First-principles data

Calculations on K2RbYI6 (space group R3) with WC (remark: doubtful) yield a mean electron effective mass of 3.06 m_e. With optPBE-vdW, we obtain for Cs3RbTe2 (space group P-4m2) a volume of 58.2 Å³/atom. With HSE06+D3(BJ), we obtain for In2Ga2TeSe5 (space group Cm) a formation energy of -0.61 eV/atom. Calculations on Rb2AgNbO4 (space group I-42m) with r2SCAN yield a mean electron effective mass of 0.59 m_e. With GFN1-xTB (tight binding), we obtain for SnGe6C (space group P3m1) a density of states within about 0.2 eV of the Fermi level of 0.287 states/eV per atom. Calculations on Be2CdZn3Te6 (space group P3m1) ([1-100]–[11-20] shear strain: +4.5%) with HSE06 yield a theoretical band gap of 2.05 eV. With LDA, we obtain for CuAl (space group Pm-3m) (remark: without LO-TO splitting) a highest zone-center phonon frequency of 258 cm-1. With r2SCAN, we obtain for TaV2Ga (space group P4/mmm) a formation energy of -0.18 eV/atom. Calculations on Cu2SiS3 (space group Cmc21) with PBEsol (remark: without LO-TO splitting) yield a highest zone-center phonon frequency of 542 cm-1. With PET-OMat-S (machine-learned potential), we obtain for Rb2TlInTe2 (space group Pm) a formation energy of -0.62 eV/atom. Calculations on ZrTaGa (space group P4/nmm) with PBEsol yield a lowest optical phonon at the zone centre (negative if imaginary) of 103.7 cm⁻¹. Calculations on Ba2CdO3 (space group C2/c) with PBEsol yield a bulk modulus of 66 GPa. Calculations on Zn4SSe3 (space group Cm) with GW (G0W0@HSE06) yield a theoretical smallest direct gap of 3.083 eV. With PBEsol, we obtain for Fr2AsIBr4 (space group I4mm) a theoretical smallest direct gap of 2.506 eV. Calculations on CuAuCdGeS3Te (space group P1) (P = 2 GPa) with HSEsol yield a theoretical band gap of 0.89 eV. With N12-SX, we obtain for filled beta-cristobalite-type CsTaN2 a theoretical band gap of 3.26 eV. In experiments on it, the band gap is 2.2 eV (powder, diffuse reflectance). Calculations on YHfCu4 (space group P4/mmm) with r²SCAN+SOC yield a formation energy of -0.14 eV/atom. Calculations on LiOsCl6 (space group P-1) with LDA yield a largest spin moment on one atom of 1.549 μB. Calculations on Ca2Cu2SbAs (space group Imma) with r2SCAN yield a mean distance from Sb to its 4 nearest neighbours of 2.740 Å. Calculations on Zr3Ir2RhAl3 (space group P-62m) with MS2 yield a density of states within about 0.2 eV of the Fermi level of 0.530 states/eV per atom. With HSE06, we obtain for Ti6GaAs2 (space group P-62m) a volume of 16.0 Å³/atom. Calculations on LaCu3Al2 (space group P6/mmm) with PBEsol yield a lowest optical phonon at the zone centre (negative if imaginary) of -30.39 cm⁻¹. Calculations on Rh4Sn3Pb5 (space group P-43m) (+1.2% [110] uniaxial strain) with PBEsol (remark: without LO-TO splitting) yield a highest zone-center phonon frequency of 158 cm-1. With r2SCAN, we obtain for HfTaRh6 (space group P4/mmm) a resistivity from phonons at 300 K (in the basal plane) of 8.723 μΩ cm, a resistivity from phonons at 300 K (along c) of 9.313 μΩ cm, an electron-phonon coupling constant λ of 0.264 and an electrons' mean free path at 300 K of 11.86 nm.